First-principles data

## NaAg2SbBr8 (P2/m, no. 10)
r2SCAN+rVV10 results
EFG Vzz (Sb): 7.15 ×10²¹ V/m²
ηQ(Sb): 0.37
unsigned quadrupole coupling constant (QCC) of Sb: 93.9 MHz
Sb NQR frequency ν_NQR (highest line): 27.4 MHz

## Mg2RuB6 (Pbam, no. 55)
r²SCAN results
remark: metallic, and in good metals electrons carry most of the heat
K/G: 1.45
vl: 9.44 km s⁻¹
vt: 5.66 km s⁻¹
mean acoustic wave velocity: 6.27 km s⁻¹
Debye characteristic temperature: 886 K
minimum lattice thermal conductivity κ_min: 2.6 W/mK

## BaLa2Sc2O7 (P42/mnm, no. 136)
r²SCAN results
electron effective mass: 0.94 mₑ

## HfZr5Pd6 (C2/m, no. 12)
r²SCAN results
ωp: 3.28 eV
rms electron group velocity at EF: 3.40 ×10⁵ m/s
figure of merit ρ0λ: 17.1 ×10⁻¹⁶ Ω m²
min. plasma freq.: 2.38 eV
maximum plasma frequency: 3.95 eV
resistivity × MFP along the best axis: 11.9 ×10⁻¹⁶ Ω m²

## LaYPt2 (Amm2)
r²SCAN results
calculated band gap with SOC: 0.00 eV

## SmCoB5O10 (P21/c, no. 14)
r2SCAN+U results
EFG Vzz (Co): 7.72 ×10²¹ V/m²
ηQ(Co): 0.79
unsigned quadrupole coupling constant (QCC) of Co: 78.4 MHz
Co NQR frequency ν_NQR (highest line): 15.7 MHz

## BaInSn (P63/mmc, no. 194)
r²SCAN results
Ba 5d partial density of states at the Fermi level per eV per Ba atom: 0.26
In 5s partial density of states at the Fermi level per eV per In atom: 0.063
In 5p partial density of states at the Fermi level per eV per In atom: 0.16
Sn 5s partial density of states at the Fermi level per eV per Sn atom: 0.018
Sn 5p partial density of states at the Fermi level per eV per Sn atom: 0.11

## NiZn (C2/m, no. 12)
r²SCAN results
Bader volume averaged over Ni sites: 12.0 Å^3
Bader volume averaged over Zn sites: 11.3 Å^3

## Zr2Ta2Rh (I4/mmm)
r²SCAN results
K0: 162 GPa

## RbLiTcBr6 (P-31c, no. 163)
r2SCAN+rVV10 results
EFG Vzz (Br): 32.9 ×10²¹ V/m²
ηQ(Br): 0.13
unsigned quadrupole coupling constant (QCC) of Br: 246 MHz
Br NQR frequency ν_NQR (highest line): 123 MHz

## K2CaCeTe4 (P2/m, no. 10)
r2SCAN+rVV10 results
n-type DOS effective mass: 35 mₑ
conduction band effective density of states Nc at 300 K: 5.1e+21 per cm³
spacing of the two lowest CBs: 0.00 eV
effective mass of a hole (m*h): 1.4 mₑ
mh* (DOS): 1.8 mₑ
effective density of states at the valence band edge at 300 K: 6.1e+19 per cm³

## Co3Ir2Pt2 (C2/m, no. 12)
r²SCAN results
unsigned on-site spin magnetic moment (Co, w/ SOC): 2.11 μ_B
unsigned on-site spin magnetic moment (Ir, w/ SOC): 0.35 μ_B
unsigned on-site spin magnetic moment (Pt, w/ SOC): 0.30 μ_B
net μ_spin (SOC): 7.27 μB per formula unit

## Nb8Ir (Fmmm, no. 69)
r²SCAN results
avg. Bader charge (Nb): 0.24 e
avg. Bader charge (Ir): -1.94 e

## CaPtSi (Pnma)
r²SCAN results
ε2 at 0.5 eV excluding the intraband (Drude) term: 55
ε2 at 0.75 eV excluding the intraband (Drude) term: 44
ε2 at 1 eV excluding the intraband (Drude) term: 30
ε2 at 1.25 eV excluding the intraband (Drude) term: 24
ε2 at 1.5 eV excluding the intraband (Drude) term: 19
ε2 at 2 eV excluding the intraband (Drude) term: 9.0

## K2LiIrH6 (P-3m1, no. 164)
r²SCAN results
energy spacing of the two uppermost valence bands: 0.00 eV

## V3Cr2Pd (P4/mmm, no. 123)
r²SCAN results
EFG Vzz (Cr): 1.57 ×10²¹ V/m²
ηQ(Cr): 0.00
unsigned quadrupole coupling constant (QCC) of Cr: 5.69 MHz
Cr NQR frequency ν_NQR (highest line): 2.84 MHz
EFG Vzz (Pd): -4.78 ×10²¹ V/m²
ηQ(Pd): 0.00

## BiCdO2Br (P21/m)
r2SCAN+rVV10 results
calculated band gap: 3.0 eV
experiment: BiCdO2Br (alloy, I4/mmm): band gap = 2.76 eV (nanostructure, diffuse reflectance)

## V6RhSn (Pm-3, no. 200)
r²SCAN results
net magnetic moment μ: 0.0 Bohr magnetons per atom

## Mg3PoO6 (R-3, no. 148)
r2SCAN shifted to the HSE06 gap results
refractive index for 589 nm light polarised normal to the c axis: 2.00
nc(589 nm): 1.98

## Y3PdCu2 (P4/mmm, no. 123)
r²SCAN results
avg. Bader charge (Y): 1.56 e
avg. Bader charge (Pd): -1.70 e
avg. Bader charge (Cu): -1.49 e

## LaPtIn2 (Cmcm, no. 63)
r²SCAN results
CIELAB lightness L*: 80
a* (CIELAB colour): -1
colour coordinate b*: 2
chroma C*: 2

## Ba2PuO5 (C2/c, no. 15)
r2SCAN+U results
calculated band gap: 1.4 eV

## MgPt2Zn2 (C2/m)
r²SCAN results
formation enthalpy: -0.6 eV per atom

## TlMnBr2Cl (P4/mmm)
r2SCAN+U+rVV10 results
mn* parallel to the (001) plane: 0.40 mₑ
effective electron mass in the c direction: 0.30 mₑ

## C8H11NO3S2 (P-1, no. 2)
r2SCAN+rVV10 results
formation enthalpy: -0.2 eV per atom

## YF3 (Cmcm, no. 63)
GW (G0W0 from r2SCAN) results
calculated Eg (direct): 12.17 eV
QP weight at the VBM: 0.81
renormalisation factor Z at the conduction-band minimum: 0.86
calculated band gap with SOC: 12.03 eV
calculated min. direct gap (incl. SOC): 12.17 eV

## Ca2NiRhGe4 (Amm2, no. 38)
r²SCAN results
avg. Bader charge (Ca): 1.37 e
avg. Bader charge (Ni): -0.48 e
avg. Bader charge (Rh): -0.96 e
avg. Bader charge (Ge): -0.33 e

## Ca2EuSbO6 (Pc, no. 7)
r²SCAN results
effective mass mn* for electrons 3° away from the c axis: 29 mₑ
electron effective mass along b: 42 mₑ

## Hf2MnRu (P4/mmm, no. 123)
r²SCAN results
electronic DOS at the Fermi energy: 0.62 per eV per atom

## Sr2RhZn2 (C2/m, no. 12)
r²SCAN results
elastic constant C46: 2.8 GPa

## Sc2PdZn (P4/mmm, no. 123)
r²SCAN results
ωp: 4.90 eV
rms electron group velocity at EF: 5.23 ×10⁵ m/s
figure of merit ρ0λ: 11.1 ×10⁻¹⁶ Ω m²
min. plasma freq.: 4.54 eV
maximum plasma frequency: 5.07 eV
resistivity × MFP along the best axis: 10.5 ×10⁻¹⁶ Ω m²

## NbB2 (I41/amd, no. 141)
r²SCAN results
unsigned quadrupole coupling constant (QCC) of B: 0.194 MHz
B NQR frequency ν_NQR (highest line): 0.098 MHz